Computed values

PbCl2-type barium difluoride; hybrid DFT (HSE06); calculated smallest valence-to-conduction band separation at the same k-point: 9.14 eV; vs measured: BaF2 (Fm-3m): smallest direct gap 11.0 eV (far-UV reflectance)
trigonal PbBi4Te7 (space group P-3m1, No. 164); hybrid DFT (HSE06); calculated smallest valence-to-conduction band separation at the same k-point: 0.87 eV; vs measured: band gap 0.2 eV
cubic antiperovskite Ca3BiN; hybrid DFT (HSE06); calculated smallest valence-to-conduction band separation at the same k-point: 1.05 eV
orthorhombic Cs2BaCl4 (space group Pnma, No. 62); r2SCAN+rVV10; calculated smallest valence-to-conduction band separation at the same k-point: 4.66 eV
rhombohedral PbHgF6 (space group R-3, No. 148); hybrid DFT (HSE06); calculated smallest valence-to-conduction band separation at the same k-point: 3.11 eV
monoclinic BaPb2TeO6 (space group Cm, No. 8); r2SCANh; calculated smallest valence-to-conduction band separation at the same k-point: 3.65 eV; ρ: 8.04 g cm⁻³
HfW2O8 (space group C2/c); r2SCANh; calculated smallest valence-to-conduction band separation at the same k-point: 4.62 eV; calculated E_gap with SO coupling: 4.49 eV; ρ: 7.84 g cm⁻³; energy above the convex hull of competing phases: 25 meV per atom
Cs2LiRhCl6 (space group P-3m1); hybrid DFT (HSE06); calculated smallest valence-to-conduction band separation at the same k-point: 3.46 eV
orthorhombic Cr2O3 (chromium sesquioxide) (space group Pccn, No. 56); r2SCAN+U; calculated smallest valence-to-conduction band separation at the same k-point: 2.74 eV; vs measured: Cr2O3 (corundum, R-3c): smallest direct gap 3.2 eV (film, 300 K, UV-Vis-IR absorption)
LiZnHB2O5 (space group P1); hybrid DFT (HSE06); calculated smallest valence-to-conduction band separation at the same k-point: 6.24 eV; ρ: 2.85 g cm⁻³; energy above the convex hull of competing phases: 24 meV per atom
rhombohedral KZn3InO5 (space group R3m, No. 160); hybrid DFT (HSE06); calculated smallest valence-to-conduction band separation at the same k-point: 2.85 eV
ZnPtO3 (space group R-3); hybrid DFT (HSE06); calculated smallest valence-to-conduction band separation at the same k-point: 3.46 eV
orthorhombic Cs2PtTe2 (space group Cmcm, No. 63); hybrid DFT (HSE06); calculated smallest valence-to-conduction band separation at the same k-point: 0.94 eV
monoclinic CrV7O8 (space group C2/m, No. 12); r2SCAN+U; calculated smallest valence-to-conduction band separation at the same k-point: 1.66 eV
rhombohedral Sc3AlO6 (space group R3, No. 146); r2SCANh; calculated smallest valence-to-conduction band separation at the same k-point: 6.03 eV; ρ: 3.99 g cm⁻³
rhombohedral NaTaO3 (sodium metatantalate) (space group R-3c, No. 167); DFT (r2SCAN); calculated smallest valence-to-conduction band separation at the same k-point: 3.25 eV; vs measured: NaTaO3 (orthorhombic, Pnma): band gap 4.1 eV (direct)